Computed values

[DFT-PBEsol] titania (space group Pnma, orthorhombic), (0 0 1) surface, 18.1 Å thin film: electron affinity = 3.99 eV; vs observed: TiO2 (rutile, P42/mnm): electron affinity 3.9 eV (approximate)
[DFT (LDA)] GaAlAsBi (space group R3m), (11-20) surface, 12.6 Å film: electron affinity = 4.32 eV
[DFT-r2SCAN] hafnium germanate (space group I4₁/a, tetragonal), (0 0 1) surface, 10.6 Å thin film: electron affinity = 3.40 eV
[DFT-PBEsol] α-PbF2 (space group Pnma), (010) surface, 7.7 Å film: electron affinity = 2.26 eV
[HSE06@PBE] zinc-blende cadmium selenide (space group F-43m, cubic), (1 1 0) surface, 4.3 Å thin film: electron affinity = 3.56 eV; vs observed: CdSe (P63mc): electron affinity 4.95 eV (approximate value)
[HSE06@PBE] Ga2AlP2As (space group P3m1), (11-20) surface, 7.8 Å film: electron affinity = 3.94 eV
[DFT-r2SCAN] ordered Sn₀.₅Ge₀.₅ (space group P6₃mc, hexagonal), (10-10) surface, 11.1 Å thick hydrogen-passivated film: electron affinity = 3.63 eV
[DFT-PBEsol] ordered In₀.₅Al₀.₅S, two-dimensional (2D) nanosheet (remark: doubtful): electron affinity = 4.81 eV
[DFT-PBE] aluminum antimonide, (1 1 0) surface, 19.6 Å thin film: electron affinity = 4.20 eV; vs observed: electron affinity 3.65 eV (single crystal, (110) face, photoelectric threshold minus gap)
[PBE0@PBE] 1T-HfSe2 (space group P-3m1), sheet, 3 layers: electron affinity = 4.42 eV
[DFT-HSE06] Ge2Si3 (space group C2/m), (001) surface, 10.6 Å film, hydrogen-capped: electron affinity = 3.36 eV
[PBE+D3] GaAlN2 (space group P3m1), (11-20) surface, 9.4 Å film: electron affinity = 3.46 eV
[HSE06@PBE] Cd₃SSe₂ (space group I-4m2, tetragonal), (1 0 0) surface, 4.3 Å thin film: electron affinity = 3.59 eV
[DFT-PBEsol] Ge4H, sheet, with F for the outermost H: electron affinity = 6.76 eV
[DFT (LDA)] Zr2TiSnN4Cl4 (space group Fmm2), sheet, 2 layers (remark: doubtful): electron affinity = 5.60 eV
[PBE+D3] stishovite (SiO2) (space group P42/mnm), (100) surface, 8.5 Å film: electron affinity = 4.01 eV; vs observed: SiO2 (amorphous): electron affinity 0.9 eV (300 K, approximate)
[r²SCAN+D3(BJ)] alpha-arsenic, two-dimensional (2D) nanosheet, 2 monolayers: electron affinity = 4.05 eV
[DFT-HSE06] zinc-blende CdS (space group F-43m), (110) surface, 6.2 Å film: electron affinity = 3.65 eV; vs observed: CdS (P63mc): electron affinity 4.8 eV (single crystal, photoemission)
[DFT (LDA)] niobium oxide diiodide (space group C2, monoclinic), two-dimensional (2D) nanosheet, 1 monolayer: electron affinity = 4.75 eV
[DFT-HSE06] CdHg₂S₃ (space group P3m1, trigonal), (11-20) surface, 8.5 Å thin film: electron affinity = 4.60 eV
[r²SCAN+D3(BJ)-ATM] Sn2S3Se, neutral Se-on-S antisite (site 1 of 3) in a sheet, 36-atom cell: electron affinity = 5.22 eV
[DFT-PBE] α-cristobalite-like carbon dioxide (space group P4₁2₁2, tetragonal), (1 0 0) surface, 8.2 Å thin film: electron affinity = 4.36 eV
[DFT-r2SCAN] wurtzite AlP (space group P63mc), (10-10) surface, 13.4 Å film: electron affinity = 3.82 eV
[DFT-PBE] β-Ge3N4 (space group P63/m), (0001) surface, 4.7 Å film: electron affinity = 5.70 eV
[DFT-PBEsol] C₂SiTi (space group P3m1, trigonal), (11-20) surface, 9.7 Å thin film: electron affinity = 3.36 eV
[vdW-DF-cx] BiLi₂NbO₆ (space group R-3, rhombohedral), (11-20) surface, 7.7 Å thin film: electron affinity = 5.97 eV
[DFT-PBEsol] In₂N₄ScY (space group C2/m, monoclinic), (0 1 0) surface, 6.7 Å thin film: electron affinity = 3.78 eV
[PBE+D3] B1 rubidium chloride, (0 0 1) surface, 19.6 Å thin film: electron affinity = 1.17 eV; vs observed: RbCl (Fm-3m): electron affinity 0.5 eV (film, photoelectric yield with synchrotron radiation)
[WC] AsClInLu, neutral chlorine vacancy (V_Cl) in a sheet, periodic cell with 36 atoms (remark: doubtful): electron affinity = 3.27 eV
[PW91] cubic double perovskite BYNO, (1 1 0) surface, 8.9 Å thin film: electron affinity = 2.61 eV
[DFT-PBE] BCu₂GaS₄ (space group I-4, tetragonal), (1 0 0) surface, 12.7 Å thin film: electron affinity = 4.26 eV
[r²SCAN+D4] arsenic(III) selenide (space group C2/m, monoclinic), two-dimensional (2D) nanosheet, 2 monolayers: electron affinity = 4.39 eV